1. hexagonal ordered Mo2Ga0.5Al0.5C (P-6m2): MACE-MPA-0 (machine-learned potential) (remark: without LO-TO splitting) maximum zone-center phonon frequency (no LO-TO splitting) 415 cm^-1
2. rock-salt neodymium monosulfide, uniaxial strain ∥ [001]: -2.4%: PBE (remark: without LO-TO splitting) maximum zone-center phonon frequency (no LO-TO splitting) 273 cm^-1
3. trigonal ordered AlSe0.75S0.25 (P3m1): PET-MAD-S 1.6+D3(BJ) (machine-learned potential) (remark: without LO-TO splitting) maximum zone-center phonon frequency (no LO-TO splitting) 456 cm^-1
4. tetragonal ordered Hf0.5Ti0.5O2 (I-4m2), +2.25% shear deformation between [110] and [001]: PBE (remark: doubtful: the cells may differ in a second way, such as a distortion that only some of them made, so their differences needn't come from the stated change; without LO-TO splitting) maximum zone-center phonon frequency (no LO-TO splitting) 667 cm^-1
5. rhombohedral KSbS2 (R-3m): PBE (remark: without LO-TO splitting) maximum zone-center phonon frequency (no LO-TO splitting) 246 cm^-1
6. trigonal Al2ScLaO6 (P-3m1): SevenNet-0 (machine-learned potential) (remark: without LO-TO splitting) maximum zone-center phonon frequency (no LO-TO splitting) 829 cm^-1
7. zinc-blende Sn0.5Si0.5, -4.5% biaxial strain parallel to (111): GFN1-xTB (tight binding) (remark: without LO-TO splitting) maximum zone-center phonon frequency (no LO-TO splitting) 376 cm^-1
8. boron nitride, atomically thin sheet, both in-plane lattice constants changed by +0.75%: MS2 (remark: without LO-TO splitting) maximum zone-center phonon frequency (no LO-TO splitting) 1345 cm^-1
9. BeCd3O4 (I-42m): PET-OMat-S (machine-learned potential) (remark: without LO-TO splitting) maximum zone-center phonon frequency (no LO-TO splitting) 610 cm^-1
10. indium(III) phosphide, -1.5% biaxial strain parallel to (001): PBEsol (remark: without LO-TO splitting) maximum zone-center phonon frequency (no LO-TO splitting) 307 cm^-1 [lab value: InP (F-43m): highest zone-centre phonon 304 cm⁻¹ (at room temperature, by Raman scattering, on a single crystal)]
11. rhombohedral MgBaSe2 (R-3m), pressurized to 6 GPa: PBE (remark: without LO-TO splitting) maximum zone-center phonon frequency (no LO-TO splitting) 255 cm^-1
12. Sr2HfTaO6 (P4/mmm): PBE (remark: without LO-TO splitting) maximum zone-center phonon frequency (no LO-TO splitting) 757 cm^-1
13. hexagonal SnAlAu2 (P-6m2), uniaxial strain ∥ [0001]: -0.75%: PET-OMat-S (machine-learned potential) (remark: without LO-TO splitting) maximum zone-center phonon frequency (no LO-TO splitting) 182 cm^-1
14. BaCaSn2O6 (Imm2): MACE-MPA-0 (machine-learned potential) (remark: without LO-TO splitting) maximum zone-center phonon frequency (no LO-TO splitting) 690 cm^-1
15. monoclinic Bi4PO4Br (C2/m): MACE-MPA-0 (machine-learned potential) (remark: without LO-TO splitting) maximum zone-center phonon frequency (no LO-TO splitting) 488 cm^-1
16. β-NaS (P63/mmc): PBEsol (remark: without LO-TO splitting) maximum zone-center phonon frequency (no LO-TO splitting) 441 cm^-1 [lab value: highest zone-centre phonon 450 cm⁻¹ (powder, Raman)]
17. monoclinic Mg4EuSrSb4 (P2/m): PET-OMat-S (machine-learned potential) (remark: without LO-TO splitting) maximum zone-center phonon frequency (no LO-TO splitting) 252 cm^-1
18. ScTeCl, atomically thin sheet: PBEsol (remark: without LO-TO splitting) maximum zone-center phonon frequency (no LO-TO splitting) 298 cm^-1
19. monoclinic ordered YGa0.5Al0.5P2 (Cm): PET-OMat-S (machine-learned potential) (remark: without LO-TO splitting) maximum zone-center phonon frequency (no LO-TO splitting) 390 cm^-1
20. Ga4SbAs3 (P-43m): GFN1-xTB (tight binding) (remark: without LO-TO splitting) maximum zone-center phonon frequency (no LO-TO splitting) 215 cm^-1
21. orthorhombic SnTiCa2O6 (Pmm2): rigid-ion Morse (force field) (remark: doubtful; without LO-TO splitting) maximum zone-center phonon frequency (no LO-TO splitting) 836 cm^-1
22. rhombohedral AlInS3 (R-3): PBEsol (remark: without LO-TO splitting) maximum zone-center phonon frequency (no LO-TO splitting) 377 cm^-1
23. rhombohedral ordered Si0.5Ge0.5 (R-3m), uniaxial [11-20] strain of +2%, laterally clamped: PBEsol (remark: without LO-TO splitting) maximum zone-center phonon frequency (no LO-TO splitting) 461 cm^-1 [lab value: Si0.5Ge0.5 (diamond-type random alloy, Fd-3m): highest zone-centre phonon 490 cm⁻¹ (film, 300 K, Raman scattering)]
24. orthorhombic AlGaInSb3 (Imm2), +3% shear deformation between [010] and [100]: PBEsol (remark: without LO-TO splitting) maximum zone-center phonon frequency (no LO-TO splitting) 316 cm^-1
25. tetragonal V2TiN3 (I4/mmm): PBEsol (remark: without LO-TO splitting) maximum zone-center phonon frequency (no LO-TO splitting) 632 cm^-1
26. hexagonal mercuric telluride (P63mc): PET-MAD-S 1.6 (machine-learned potential) (remark: without LO-TO splitting) maximum zone-center phonon frequency (no LO-TO splitting) 138 cm^-1 [lab value: HgTe (zinc blende, F-43m): highest zone-centre phonon 116 cm⁻¹ (film, 1.5 K, resonant Raman scattering)]
27. rhombohedral In5Zn (R32): optB88-vdW (remark: without LO-TO splitting) maximum zone-center phonon frequency (no LO-TO splitting) 114 cm^-1
28. tetragonal FeRuSi4 (P4/mmm): PET-OMat-S (machine-learned potential) (remark: without LO-TO splitting) maximum zone-center phonon frequency (no LO-TO splitting) 361 cm^-1
29. hexagonal close-packed aluminum: EAM (force field) (remark: without LO-TO splitting) maximum zone-center phonon frequency (no LO-TO splitting) 275 cm^-1
30. tetragonal GaCd2CuS4 (I-42m), -1.2% biaxial strain parallel to (100): PET-MAD-S 1.6 (machine-learned potential) (remark: without LO-TO splitting) maximum zone-center phonon frequency (no LO-TO splitting) 331 cm^-1
31. orthorhombic CuCaOS (Pmmm): LDA (remark: without LO-TO splitting) maximum zone-center phonon frequency (no LO-TO splitting) 459 cm^-1
32. HfW2ZrN2 (P4mm): SevenNet-0 (machine-learned potential) (remark: doubtful: it relaxed to a cell whose proportions differ from the given one's by over 8%; without LO-TO splitting) maximum zone-center phonon frequency (no LO-TO splitting) 474 cm^-1